Computed values

h-holmium manganite | AM05 | isotropic shear modulus: 75.5 GPa | isotropic Young's modulus: 197 GPa | isotropic Poisson's ratio: 0.302 | elastic constant C11: 226 GPa | elastic constant C12: 108 GPa | elastic constant C13: 130 GPa
rock-salt potassium bromide | revTPSS | isotropic shear modulus: 7.49 GPa | isotropic Young's modulus: 18.9 GPa | isotropic Poisson's ratio: 0.260 | elastic constant C11: 30.5 GPa | elastic constant C12: 4.4 GPa | elastic constant C13: 4.4 GPa [observed: shear modulus = 8 GPa (polycrystal, 97% dense), Young's modulus = 26.9 GPa (cubic, single crystal), Poisson's ratio = 0.276 (298 K, adiabatic, Hill average of single-crystal elastic constants, ultrasonic), C11 = 35 GPa (NaCl type, single crystal), C12 = 5.6 GPa (rocksalt)]
zirconium disilicide (space group Cmcm) | optB88-vdW | isotropic shear modulus: 91.2 GPa | isotropic Young's modulus: 219 GPa | isotropic Poisson's ratio: 0.202 | elastic constant C11: 228 GPa | elastic constant C12: 73.8 GPa | elastic constant C13: 80.7 GPa [observed: Young's modulus = 234.8 GPa (orthorhombic), Poisson's ratio = 0.22]
pyrite-type platinum diarsenide | optB88-vdW | isotropic shear modulus: 82.6 GPa | isotropic Young's modulus: 205 GPa | isotropic Poisson's ratio: 0.243 | elastic constant C11: 286 GPa | elastic constant C12: 57.3 GPa | elastic constant C13: 57.3 GPa
rock-salt strontium telluride | DFT-PBE | isotropic shear modulus: 20.3 GPa | isotropic Young's modulus: 50.4 GPa | isotropic Poisson's ratio: 0.241 | elastic constant C11: 75.2 GPa | elastic constant C12: 11.1 GPa | elastic constant C13: 11.1 GPa
Al (space group Fm-3m) | OFR2 | isotropic shear modulus: 40.7 GPa | isotropic Young's modulus: 106 GPa | isotropic Poisson's ratio: 0.303 | elastic constant C11: 137 GPa | elastic constant C12: 66.2 GPa | elastic constant C13: 66.2 GPa [observed: shear modulus = 25 GPa, Young's modulus = 68 GPa, Poisson's ratio = 0.34 (face-centered cubic), C11 = 107.3 GPa (fcc, single crystal, 298 K), C12 = 62 GPa (fcc, single crystal, 298 K)]
rock-salt sodium fluoride | r2SCANh | isotropic shear modulus: 36.1 GPa | isotropic Young's modulus: 89.1 GPa | isotropic Poisson's ratio: 0.232 | elastic constant C11: 121 GPa | elastic constant C12: 22.8 GPa | elastic constant C13: 22.8 GPa [observed: shear modulus = 30.7 GPa, Young's modulus = 77 GPa (cubic, polycrystal, 293 K), Poisson's ratio = 0.24 (cubic, 293 K, polycrystal average from single-crystal data), C11 = 97 GPa (cubic, single crystal, 298 K), C12 = 24.2 GPa (cubic, single crystal, 298 K)]
eitelite Na₂Mg(CO₃)₂ | rVV10 | isotropic shear modulus: 39.0 GPa | isotropic Young's modulus: 99.7 GPa | isotropic Poisson's ratio: 0.278 | elastic constant C11: 179 GPa | elastic constant C12: 49.4 GPa | elastic constant C13: 34.3 GPa
zircon-type lutetium phosphate (space group I4₁/amd) | SCAN | isotropic shear modulus: 77.3 GPa | isotropic Young's modulus: 202 GPa | isotropic Poisson's ratio: 0.304 | elastic constant C11: 322 GPa | elastic constant C12: 35.0 GPa | elastic constant C13: 113 GPa [observed: shear modulus = 73.3 GPa (Hill average of elastic constants measured by Brillouin scattering), Young's modulus = 192.1 GPa (Hill average of elastic constants measured by Brillouin scattering), Poisson's ratio = 0.31 (Hill average of elastic constants measured by Brillouin scattering), C11 = 320 GPa (Brillouin scattering), C12 = 36 GPa (Brillouin scattering), C13 = 115 GPa (Brillouin scattering)]
Ca(OH)2 (space group P-3m1) | optB88-vdW | isotropic shear modulus: 23.4 GPa | isotropic Young's modulus: 58.4 GPa | isotropic Poisson's ratio: 0.250 | elastic constant C11: 107 GPa | elastic constant C12: 34.2 GPa | elastic constant C13: 13.5 GPa [observed: shear modulus = 21.2 GPa (single crystal, Brillouin scattering), Young's modulus = 38 GPa, Poisson's ratio = 0.23 (single crystal, Brillouin scattering), C11 = 102 GPa (single crystal, Brillouin scattering), C12 = 32 GPa (portlandite, single crystal, Brillouin spectroscopy), C13 = 8.4 GPa (portlandite, single crystal, Brillouin spectroscopy)]
karrooite (magnesium dititanate) (space group Cmcm) | rVV10 | isotropic shear modulus: 71.3 GPa | isotropic Young's modulus: 187 GPa | isotropic Poisson's ratio: 0.309 | elastic constant C11: 302 GPa | elastic constant C12: 146 GPa | elastic constant C13: 104 GPa [observed: Young's modulus = 250 GPa (298 K)]
titanium tin carbide MAX phase | RPBE | isotropic shear modulus: 87.3 GPa | isotropic Young's modulus: 213 GPa | isotropic Poisson's ratio: 0.220 | elastic constant C11: 247 GPa | elastic constant C12: 77.1 GPa | elastic constant C13: 62.9 GPa [observed: shear modulus = 83.9 GPa, Young's modulus = 207.4 GPa, Poisson's ratio = 0.24]